CuMnP2Se6 (space group C2) was studied in r²SCAN+rVV10, where its largest atomic magnetic moment equals 4.23 μB, its saturation magnetisation μ_0M_s equals 0.21 T, its magnitude of the spin polarization at the Fermi level equals 100 % and its E(lowest non-FM order) − E(FM) equals 14 meV per magnetic atom.
CsTlTa2O6 (space group Imma) was studied in HSE, where its calculated bandgap equals 2.22 eV.
Within r²SCAN, La3Pd3ZnP2 (space group P6_3/mmc, No. 194) is found to have a volumetric mass density of 7.29 g/cm³, an atomisation energy per atom of 4.76 eV atom⁻¹ and a density of states at the Fermi energy of 0.66 per eV per atom.
Within r²SCAN, Sr2FeVO6 (space group Fm-3m, No. 225) is found to have a volumetric mass density of 5.41 g/cm³, an energy relative to competing phases of 69 meV atom⁻¹ and an atomisation energy per atom of 5.71 eV atom⁻¹.
Within r²SCAN+rVV10, Cs2CdBr2Cl2 (space group I4/mmm, No. 139) is found to have a volumetric mass density of 4.15 g/cm³, an energy relative to competing phases of -16 meV atom⁻¹ and an atomisation energy per atom of 3.06 eV atom⁻¹.
KTl2AlF6 (space group Fm-3m, No. 225) was studied in HSE, where its volume per atom equals 16.8 Å³ per atom.
magnesium bismuthate (space group P4_2/mnm, No. 136) was studied in r²SCANh, where its formation enthalpy equals -1.35 eV atom⁻¹.
Within r²SCAN, Na2SrMnV2O8 (space group P2_1/c, No. 14) is found to have an average Na binding energy of 2.76 eV atom⁻¹, a Na-induced volumetric strain with respect to the empty framework of 8.7 %, an average potential vs. Na metal for complete Na removal of 2.76 V, a ΔE vs. competing phases (all Na extracted) of 10 meV atom⁻¹ and a hull distance of the fully Na-depleted structure of 10 meV atom⁻¹.
Within GGA-PBE, Fe2TaSi (space group Fm-3m, No. 225) is found to have a largest atomic magnetic moment of 0.90 μB, a saturation magnetisation μ_0M_s of 0.00 T, a magnitude of the spin polarization at the Fermi level of 0.0 % and an E(lowest non-FM order) − E(FM) of -20 meV per magnetic atom.
dicobalt nitride (space group Pnnm, No. 58) (double counting: following, kelvin: 600) was studied in PBEsol+DMFT at 600 K, where its magnetic-ion contribution to the states at the poorer edge of the DMFT gap (0 if there is no gap or a wide band sets it) equals 0.0 %.
LuHfTaB6 (space group P6/mmm, No. 191) was studied in r²SCAN, where its calculated bandgap equals 0.00 eV.
NiGaGe (space group F-43m, No. 216) was studied in r²SCAN, where its rigidity modulus equals 43 GPa and its tensile modulus equals 116 GPa.
Within G0W0 with the Bethe-Salpeter equation (from r²SCAN), SrBe2(PO4)2 (space group P21/c) is found to have a calculated optical band gap (G0W0-BSE) of 8.44 eV, a lowest direct exciton energy (G0W0+BSE) of 8.44 eV and a calculated binding energy of the exciton associated with the optical gap of 0.91 eV.
aluminum phosphate (space group I-4, No. 82) was studied in r²SCAN, where its high-frequency dielectric constant ε∞ (r2SCAN) equals 2.09. In experiments on AlPO4 (P3221), the electronic permittivity is 2.32 (in the basal plane, optical value quoted from Weber's handbook).
Within r²SCAN+rVV10, BaTa2Se4 (space group Cmm2, No. 35) is found to have a bulk modulus K of 72 GPa.
MnCoRuSb (space group F-43m, No. 216) was studied in r²SCAN, where its largest atomic magnetic moment equals 3.62 μB, its saturation magnetisation μ_0M_s equals 1.02 T, its magnitude of the spin polarization at the Fermi level equals 87 % and its E(lowest non-FM order) − E(FM) equals 165 meV per magnetic atom.
Within GGA-PBE, CaAu3 (space group Pm-3m, No. 221) is found to have a volume per atom of 20.3 Å³ per atom.
Cs2NaGaF6 (space group Fm-3m) was studied in r²SCAN, where its formation enthalpy equals -3.07 eV atom⁻¹.
Within r²SCAN+U, MnReCl6 (space group P-31m, No. 162) is found to have a largest atomic magnetic moment of 4.44 μB, a saturation magnetisation μ_0M_s of 0.00 T and an E(lowest non-FM order) − E(FM) of -80 meV per magnetic atom.
Within r²SCAN+rVV10, CsCuHg2Te3 (space group P42/mmc) is found to have a volume per atom of 34.3 Å³ per atom.
gallium tantalate (space group Pc, No. 7) was studied in HSE, where its calculated minimum vertical gap between the valence and conduction bands equals 4.94 eV.
Tl2NiVF6 (space group I4/mmm, No. 139) was studied in GGA-PBE, where its formation enthalpy equals -1.99 eV atom⁻¹.
ScSI (space group Pmmn, No. 59) was studied in r²SCAN+D4, where its formation enthalpy equals -1.89 eV atom⁻¹.
AgHgI3 (space group Cc, No. 9) was studied in r²SCAN+rVV10, where its volume per atom equals 37.5 Å³ per atom.
NaSmB4O8 (space group P2_12_12, No. 18) was studied in r²SCAN+rVV10, where its bulk modulus K equals 72 GPa.
Within r²SCAN+U, LiNiMn3F12 (space group Fdd2, No. 43) (remark: the magnetic order is undecided) is found to have a magnetization M of 0.82 μ_B/atom.
Within r²SCAN, GdZr2B6 (space group P63/mmc) is found to have a magnetization M of 0.78 μ_B/atom.
ZnPdF4 (space group I4_1md, No. 109) was studied in a study of an altermagnet's splitting in HSE06 (with r²SCAN's k-mesh correction), where its average altermagnetic spin splitting (HSE06) equals 0.054 eV.
scheelite-type barium tungstate (space group I4_1/a, No. 88) was studied in r²SCAN, where its high-frequency dielectric constant ε∞ (r2SCAN) equals 3.23.
NiAs-type IrTe was studied in the RPA on formation and cohesion (on PBEsol's orbitals), where its RPA energy of formation ΔEf equals 0.10 eV atom⁻¹.
C15 ZrZn2 (space group Fd-3m) was studied in GGA-PBE, where its volume per atom equals 16.9 Å³ per atom. As measured, it has a volume of 16.86 Å³/atom (diffraction).
Within r²SCAN, TcO(SO4)·H2O (space group Cc, No. 9) is found to have a largest atomic magnetic moment of 1.29 μB, a saturation magnetisation μ_0M_s of 0.00 T and an E(lowest non-FM order) − E(FM) of -251 meV per magnetic atom.